Calculated properties

DFT-LDA run on BiSb3Se6 in Cm, sheet, 2 layers finished: ionization potential (IP) = 5.6 eV
r²SCAN+D3(BJ)-ATM run on NaPt3B (sodium platinum boride) in P6/mmm, No. 191, neutral Na vacancy (14-fold site), calculated in a cell of 30 atoms finished: density of states N(E) averaged over approximately EF ± 0.4 eV = 0.278 states/eV per atom
SCAN run on rock-salt PbSe(001) slab, thickness t = 18.3 Å finished: ionization potential (IP) = 4.6 eV
r2SCAN meta-GGA run on Al2PAs(11-20) slab in R3m, No. 160, thickness t = 9.9 Å finished: theoretical bandgap energy = 1.1 eV
DFT (PBE) run on Ti-Ga-Al compound TiGaAl in I41md, No. 109, neutral Ti vacancy (next to 6 Al, 4 Ga and 2 Ti), calculated in a cell of 24 atoms finished: density of states N(E) averaged over approximately EF ± 0.4 eV = 0.424 states/eV per atom
PBE+D3(BJ) run on InSbSe3 in R3m, No. 160, ultrathin sheet, 1L nanosheet finished: energy of cleavage = 0.4 J/m2
BLYP run on β-FeB in Pnma finished: total magnetic moment per atom = 0.6 μB per atom [experiment: saturation moment per atom = 0.55 μB (beta-FeB type, 4 K, magnetometry)]
PET-OMat-S (machine-learned potential) run on Heusler AlAu2Mn(110) slab, thickness t = 9.0 Å finished: surface energy per unit area = 0.9 J/m2
DFT (PBEsol) run on CdMgZn2O4 (cadmium magnesium zinc oxide) in Amm2, No. 38 (remark: doubtful) finished: mean electronic dielectric constant ε∞ = 5.096, long-wavelength refractive index n∞ averaged over polarisation directions = 2.257
optB86b-vdW run on Si2CGe(11-20) slab in R3m, No. 160, thickness t = 6.9 Å finished: density of states N(E) averaged over approximately EF ± 0.2 eV = 0.289 states/eV per atom
PBE+D3 run on CuO (copper oxide) in P42/mmc, No. 131, (101) face, thickness t = 10.2 Å finished: work function φ = 5.4 eV [experiment: CuO (tenorite, C2/c): work function = 5.3 eV]
DFT (PBE) run on In2AsSb in P3m1, (11-20) surface, 9.0 Å film finished: surface energy per unit area = 0.3 J/m2
MACE-MPA-0 (machine-learned potential) run on Nb4Ta2C3N3 in P3m1, No. 156 finished: K0 = 320 GPa
optB88-vdW run on TiZr2N3 in P-3m1, neutral Ti vacancy, 24-atom cell finished: density of states N(E) averaged over approximately EF ± 0.4 eV = 0.328 states/eV per atom
DFT-LDA run on Hf4Ni4PbSi3 (hafnium nickel lead silicide) in P-43m, No. 215, neutral antisite Ni on the Hf sublattice (site 2 of 2), 24-atom cell, chemical potentials of the pure elements (remark: doubtful: it includes the strain energy of another functional's geometry) finished: ΔEf = 4.2 eV
MACE-MPA-0 (machine-learned potential) run on SiO2(100) slab in I41/amd, No. 141, thickness t = 5.3 Å finished: surface energy per unit area = 1.0 J/m2 [experiment: SiO2 (amorphous): mean surface energy = 0.27 J/m² (surface enthalpy)]
rVV10 run on tetragonal γ-AlLiO2, Zn-on-Li substitution, 1 of 8 replaced finished: substitution energy = 4.1 eV
r2SCAN meta-GGA run on HfTiSi4 in C2/m finished: ΔHf = -0.5 eV per atom
r²SCAN+rVV10 run on TiSnS4 (titanium tin sulfide) in P-3m1, No. 164, Bi-on-S substitution (next to 3 Ti), -1.2% biaxial strain in the (0001) plane, 1/16 doping finished: theoretical widest band gap in the vicinity of the Fermi level = 0.381 eV, theoretical HOMO-LUMO gap = 0.000 eV
DFT (PBEsol) run on Ga7AlSb2PAs5 in Pm finished: P–neighbour distance averaged over the 4 closest atoms = 2.417 Å, Sb–neighbour distance averaged over the 4 closest atoms = 2.596 Å
PET-OMat-S (machine-learned potential) run on Ta5As4 (tantalum arsenide) in I4/m, No. 87 finished: V/N = 19 A^3/atom [experiment: volume = 18.29 Å³/atom (diffraction)]
HSE06 hybrid DFT run on WMoS4 (tungsten molybdenum sulfide), ultrathin sheet finished: theoretical widest band gap in the vicinity of the Fermi level = 2.281 eV, theoretical HOMO-LUMO gap = 2.281 eV
rigid-ion Morse (force field) run on Mn3NiTi2O8 (manganese nickel titanium oxide) in R-3m, No. 166 (remark: not the ground state) finished: vt (polycrystal) = 3.825 km s⁻¹, Debye characteristic temperature from elastic data = 563.8 K
DFT (PBE) run on Al2O3 (aluminum oxide) in R-3, No. 148, (11-20) face, thickness t = 9.6 Å (remark: doubtful: it includes the strain energy of another functional's geometry) finished: surface energy per unit area = 1.7 J/m2 [experiment: Al2O3 (phase not stated): mean surface energy = 0.905 J/m² (face)]